AgPbSeF (space group P4/nmm)
functional: HSE
atomic volume: 20.4 Å³/atom

ScTa2Ru (space group Immm)
functional: MACE-MPA-0 (machine-learned potential)
atomic volume: 17.4 Å³/atom

ZnGaAlO4 (space group Imma)
functional: GGA-PBEsol
atomic volume: 9.9 Å³/atom

Ti3RuZn2 (space group P4/mmm)
functional: MACE-MPA-0 (machine-learned potential)
atomic volume: 15.2 Å³/atom

MnIr3 (space group P63/mmc)
functional: r²SCAN
remark: not the ground state
atomic volume: 13.9 Å³/atom

Ta2NbSiC4 (space group P3m1)
functional: GGA-PBEsol
atomic volume: 13.0 Å³/atom

L12 Pt3Sn (space group Pm-3m)
functional: GGA-PBEsol
atomic volume: 16.1 Å³/atom
experiment: volume 16.00 Å³/atom (diffraction)

Cs2GeCl4Br2 (space group I4/mmm)
functional: PET-OMAD-S (machine-learned potential)
atomic volume: 30.8 Å³/atom

PdAu2Sn2 (space group C2/c)
functional: r²SCAN
atomic volume: 19.9 Å³/atom

Rh2CuAl (space group Fm-3m)
functional: GGA-PBEsol
atomic volume: 12.8 Å³/atom

LiAgAlGaS4 (space group I-4)
functional: rSCAN
atomic volume: 20.7 Å³/atom

AgInTe2 (space group Pna21)
functional: PET-OMat-S (machine-learned potential)
atomic volume: 35.1 Å³/atom
experiment: AgInTe2 (I-42d): volume 33.02 Å³/atom (diffraction)